First-principles data

| compound | space group | method | result | measured |
|---|---|---|---|---|
| CsHgInSe3 | C2/c, monoclinic | HSE06 | calculated minimum direct energy gap 1.92 eV | - |
| LiLuSn | F-43m, cubic | HSE06 | calculated minimum direct energy gap 1.31 eV | - |
| CaO2 | Immm | HSE06 | calculated minimum direct energy gap 4.66 eV | - |
| LiHfO(AsO4) | Pnma, orthorhombic | r2SCANh | calculated minimum direct energy gap 5.63 eV; calculated density 5.66 g cm⁻³; decomposition energy ΔEd (compound minus competing phases) 39 meV per atom | - |
| CdZnGa3As3S2 | Pmn2_1, orthorhombic | HSE06 | calculated minimum direct energy gap 1.31 eV | - |
| Ba2Hf2Ge3O12 | I4_1/acd, tetragonal | HSE06 | calculated minimum direct energy gap 4.70 eV; calculated band gap with SOC 4.70 eV | - |
| Sr2GaNbO6 | I4/m | HSE06 | calculated minimum direct energy gap 4.96 eV | band gap = 3.8 eV (powder, diffuse reflectance) |
| Ba3MgTiWO9 | P6_3mc, hexagonal | HSE06 | calculated minimum direct energy gap 4.44 eV; calculated band gap with SOC 4.38 eV; calculated density 6.55 g cm⁻³; decomposition energy ΔEd (compound minus competing phases) 5 meV per atom | - |
| Ce2Ta3Nb3S12 | P-62m, hexagonal | HSE06 | calculated minimum direct energy gap 1.11 eV | - |
| HfTiO4 | P212121 | HSE06 | calculated minimum direct energy gap 4.19 eV; calculated band gap with SOC 4.19 eV | HfTiO4 (orthorhombic, Pbcn): optical gap = 3.42 eV (film, annealed, indirect allowed transition, XPS Hf:Ti 0.38:0.62, optical absorption) |
| Y4Si3H4Br4F10 | P-1, triclinic | HSE06 | calculated minimum direct energy gap 3.19 eV; calculated band gap with SOC 3.17 eV | - |
| Cs4B6Bi3Sb8 | F23, cubic | HSE06 | calculated minimum direct energy gap 1.03 eV; calculated density 4.69 g cm⁻³; decomposition energy ΔEd (compound minus competing phases) 24 meV per atom | - |